Task: estimate the DFT-PBE result for Al₂Cu₃Ni₃ (R3̄m, No. 166).
Answer: density 7.301 g/cm³, mean distance to the nearest neighbour 2.450 Å, lattice constant a 4.067 Å, lattice constant c 20.04 Å and mean distance from the Al site to its 14 nearest neighbours 2.663 Å

Task: estimate the PBE+D3(BJ) result for ordered AlTe₀.₂₅Se₀.₅S₀.₂₅ (P3m1, No. 156).
Answer: hole mass (harmonic mean over directions) 0.312 m_e

Task: estimate the MACE-MPA-0+D3(BJ) (machine-learned potential) result for In3GaSe4 (P3m1).
Answer: shear modulus (Hill average) 16.29 GPa, Young's modulus (Hill average) 40.95 GPa, elastic constant C11 70.47 GPa, elastic constant C12 26.39 GPa, elastic constant C13 8.61 GPa and elastic constant C33 40.32 GPa

Task: estimate the GFN1-xTB (tight binding) result for ordered Sn₀.₂Si₀.₈C (R3m, No. 160) (remark: without LO-TO splitting).
Answer: top optical phonon 876 cm-1

Task: estimate the SevenNet-0 (machine-learned potential) result for GaIn₂Cu₃Se₆ (P4̄m2, No. 115).
Answer: volume 24.5 Å³/atom

Q: What does DFT-PBE give for an isolated sheet of PtSnSe₄?
A: The electron affinity is 4.66 eV.

Q: What does DFT (LDA) give for GeTe (Ibam) (remark: doubtful: it includes the strain energy of another functional's geometry)?
A: The energy of formation is 0.10 eV/atom.
Measurements on GeTe (R3m) find a formation enthalpy of -7.8 kcal/mol (298 K).

Q: What does SevenNet-l3i5 (machine-learned potential) give for SrZrO3 (P4/mbm)?
A: The volume is 14.4 Å³/atom.
As measured, SrZrO3 (Pnma) has a volume of 13.79 Å³/atom (diffraction).

Task: estimate the DFT-PBEsol result for wurtzite beryllium oxide (P6₃mc, No. 186) (-1.5% uniaxial strain along [0001]).
Answer: lattice constant a 2.703 Å, lattice constant c 4.312 Å, density 3.045 g/cm³, mean distance to the nearest neighbour 1.638 Å, shortest distance from Be to its first shell of neighbours 1.638 Å and longest distance from Be to its first shell of neighbours 1.644 Å
In experiments on unstrained BeO (alpha, P63mc), a = 2.698, c = 4.377 Å (298 K). In experiments on unstrained BeO (α, P63mc), the density is 3.01 g/cm³.

Q: What does DFT-PBEsol give for AlGaInAs₃ (Pmm2, No. 25)?
A: The mean electron mass is 0.03 m_e.

Task: estimate the DFT-r2SCAN result for Nb₂O₂F₃ (C2/c, No. 15) (+3% biaxial strain in the (001) plane).
Answer: energy relative to the unstrained cell 12.69 meV/atom and mean in-plane stress, positive in tension 5.573 GPa

Task: estimate the PBE+U result for CrLuBa₃O₆ (R3̄c, No. 167).
Answer: lattice constant a 10.36 Å and lattice constant c 11.46 Å

Task: estimate the HSEsol result for Cu₂CoSnS₄ (copper cobalt tin sulfide) (Fmm2, No. 42).
Answer: largest spin moment on one atom 2.387 μB

Task: estimate the DFT-PBE result for an isolated sheet of MoS₂ (molybdenum disulfide).
Answer: electron affinity 4.32 eV

Task: estimate the DFT-PBEsol result for Cs2ZrWCl6 (P-3m1).
Answer: volume 26.7 Å³/atom

Task: estimate the MACE-MPA-0 (machine-learned potential) result for VNb₂Ta₃N₆ (P3, No. 143) (+2.4% biaxial strain in the (0001) plane, other dimensions held).
Answer: energy relative to the unstrained cell 21.13 meV/atom and mean in-plane stress, positive in tension 11.92 GPa

Task: estimate the PET-OMAD-S (machine-learned potential) result for Ge5C3 (P3m1).
Answer: volume 14.7 Å³/atom

Task: estimate the DFT-PBE result for ordered K₀.₅Rb₀.₅CdF₃ (Fm3̄m, No. 225).
Answer: longitudinal speed of sound in a polycrystal 4.429 km/s, transverse speed of sound in a polycrystal 2.278 km/s and elastic Debye temperature 288.4 K

Q: What does DFT-PBEsol give for CoCdO₂ (Cmmm, No. 65)?
A: The net moment is 0.00 μB/atom.

Task: estimate the SevenNet-l3i5 (machine-learned potential) result for ordered MgSn₀.₅Ge₀.₅O₃ (R3, No. 146).
Answer: energy of formation -2.06 eV/atom

Task: estimate the DFT-r2SCAN result for HgCoMn4O8 (F-43m).
Answer: largest spin moment on one atom 3.880 μB

Task: estimate the LAK result for Al₃As₂Sb (I4̄m2, No. 119) (I-4m2 order).
Answer: volume 25.8 Å³/atom

Task: estimate the DFT-PBE result for ordered Mg₀.₅Zn₀.₅O (C2/m, No. 12).
Answer: theoretical smallest direct gap 2.476 eV
When Mg0.5Zn0.5O (alloy, P63mc) is measured, the band gap is 4.5 eV (film).

Task: estimate the rev-vdW-DF2 result for ZnPbS₂ (P3m1, No. 156).
Answer: hole mass (harmonic mean over directions) 0.578 m_e

Task: estimate the DFT-PBEsol result for CaSrTi2O6 (P4/mmm) (on the lattice of CaSrHf2O6).
Answer: mean electron mass 0.62 m_e

Q: What does Tersoff (force field) give for ordered Ge₀.₁₂₅Si₀.₈₇₅ (I4̄2m, No. 121) (-1% biaxial strain in the (001) plane)?
A: The energy relative to the unstrained cell is 1.822 meV/atom and the mean in-plane stress, positive in tension is -1.447 GPa.

Q: What does MACE-MPA-0 (machine-learned potential) give for AlSb (aluminum antimonide)?
A: The volume is 29.9 Å³/atom.
In the lab, AlSb (F-43m) shows a volume of 28.86 Å³/atom (diffraction).

Q: What does DFT-r2SCAN give for Ge₇SeTe₆ (R3, No. 146)?
A: The lattice constant a is 10.97 Å, the lattice constant c is 11.05 Å, the density is 5.852 g/cm³, the mean distance to the nearest neighbour is 2.742 Å, the shortest distance from Se to its first shell of neighbours is 2.621 Å and the longest distance from Se to its first shell of neighbours is 2.621 Å.

Task: estimate the HSE06@PBE result for Pb₅Ge₃O₈ (Cm, No. 8) (-1% biaxial strain in the (010) plane).
Answer: theoretical band gap 1.73 eV

Q: What does PBE+D3 give for Cu₃O₂Se (P6̄m2, No. 187) (at 5 GPa) (remark: doubtful)?
A: The density of states within about 0.4 eV of the Fermi level is 0.512 states/eV per atom.

Task: estimate the DFT-PBE result for ordered BaHf₀.₅Zr₀.₅O₃ (P4/mmm, No. 123).
Answer: density 7.091 g/cm³, mean distance to the nearest neighbour 2.280 Å, lattice constant a 4.216 Å, lattice constant c 8.434 Å and mean distance from the Ba site to its 12 nearest neighbours 2.982 Å

Q: What does PBE+D4 give for ZnO (zinc oxide) (+1.8% shear strain between [1-100] and [0001])?
A: The theoretical band gap is 0.69 eV.
When unstrained ZnO (P63mc) is measured, the band gap is 3.37 eV (powder, 10 K, photoluminescence).